[rVV10] V2TiReS8 in Pmm2: magnetic moment per atom = 0.10 μ_B/atom
[DFT-PBEsol] Ba2Pd6GeAs in #166: second-order elastic constant C33 = 129.7 GPa, second-order elastic constant C44 = 20.87 GPa, ν_VRH = 0.377, isotropic aggregate VP = 3.987 km s⁻¹, transverse wave speed cT in a polycrystalline solid = 1.771 km s⁻¹, elastic Debye temperature θD = 215.1 K
[r2SCAN+rVV10] MoSe2 in C2/m, at 1.5 GPa: unit-cell edge length a = 13.54 Å, lattice constant b = 3.288 Å, c = 5.922 Å, density ρ = 6.936 g/cc, average nearest-neighbor distance = 2.530 Å, shortest Se nearest-neighbour distance = 2.497 Å; vs experiment: MoSe2 (P63/mmc) at ambient pressure: density = 6.9 g/cm³
[BEEF-vdW] C6H8N2O2 in P21/c, at 6 GPa: cell volume per atom = 7.4 Å³/atom; vs experiment: C6H8N2O2 (P21/c) at ambient pressure: volume = 9.13 Å³/atom (100 K, diffraction)
[optB88-vdW] NbPt3 in #221: incompressibility = 252 GPa
[DFT (LDA)] CdPbMg2O4 in #25 (remark: doubtful: it includes the strain energy of another functional's geometry): heat of formation = -1.77 eV per atom
[PBEsol+DMFT] Mg2Fe3Ga in #166: maximum long-time d-shell magnetic moment in the paramagnetic phase = 1.536 μ_B, maximum instantaneous local moment of a d shell = 2.193 μ_B, effective mass enhancement = 3.776
[SCAN] CaIn2O4 in #139: cell volume per atom = 13.0 Å³/atom
[BEEF-vdW] Rh2Co in #12: calculated VBM–CBM gap = 0.00 eV
[MACE-MPA-0 (machine-learned potential)] TaVSi6C8 in #6, uniaxially strained by -1.5% along [100]: energy relative to the unstrained structure = 2.348 meV/atom, uniaxial stress (+ tensile, − compressive) = -4.472 GPa
[DFT-HSE06] MnBPb in #11: cell volume per atom = 18.5 Å³/atom
[AM05] PaAsSe in P4/nmm: electronic DOS in a window of about ±0.2 eV centered on the Fermi energy = 1.579 states/eV per atom, maximum local spin moment = 0.015 μ_B
[SCAN+rVV10] Ni2AuIn in #123: electronic DOS in a window of about ±0.2 eV centered on the Fermi energy = 0.335 states/eV per atom, mean Fermi velocity ⟨vF⟩ = 3.445 10⁵ m/s
[DFT-PBEsol] RuTi3Ni4Ge4 in #156: density ρ = 8.033 g/cc, average nearest-neighbor distance = 2.508 Å, unit-cell edge length a = 4.179 Å, c = 10.53 Å, Ti-site bond distance averaged over the first neighbor shell = 2.724 Å
[DFT-r2SCAN] Co3Ni3Al5Ge in #35: cell volume per atom = 11.6 Å³/atom
[DFT-r2SCAN] RbBaHgBi in #216: me* = 0.20 mₑ